Q: What does r2SCAN+D3(BJ)+SOC give for a Si atom occupying a P lattice site (SiP) (site 2 of 4) in InAl₇P₄As₄ [Pm] (1/16 substitution) (remark: doubtful: it includes the strain energy of another functional's geometry)?
A: The energy of substitution is 2.83 eV.

Task: estimate the OFR2 result for a neutral missing Hf atom (VHf) (site 1 of 2) in Hf₃Ta₂NbC₆ [P1̄] (calculated in a cell of 24 atoms).
Answer: electronic DOS in a window of about ±0.4 eV centered on the Fermi energy 0.224 states/eV per atom

Task: estimate the Stillinger-Weber (force field) result for CdHg₄Se₂Te₃ [Cm].
Answer: V/N 31.5 Å^3/atom

Task: estimate the PET-OMat-S (machine-learned potential) result for a Fe atom occupying a Ru lattice site (FeRu) in ruthenium(III) iodide [P6₃/mcm] (1/6 substitution) (remark: doubtful: it includes the strain energy of another functional's geometry).
Answer: energy of substitution -0.20 eV

Q: What does rev-vdW-DF2 give for a Cu atom occupying a Co lattice site (CuCo) in Co₂AlSi₂ [P3̄m1] (1/12 substitution)?
A: The electronic DOS in a window of about ±0.4 eV centered on the Fermi energy is 0.278 states/eV per atom.

Q: What does PET-MAD-S 1.6 (machine-learned potential) give for Ga₄AlIn₃As₆Sb₂ [Cm]?
A: The ΔEf is -0.35 eV atom⁻¹.

Task: estimate the PET-OMat-S (machine-learned potential) result for Ti₃FeIr₂ [P4/mmm] (remark: without LO-TO splitting).
Answer: top zone-centre optical mode 303 cm⁻¹

When CaIn2O4 (orthorhombic, Pnma) is measured, the band gap is 3.88 eV (powder, diffuse reflectance).
Task: estimate the BEEF-vdW result for CaIn2O4 [Cmcm].
Answer: computed band gap Eg 1.96 eV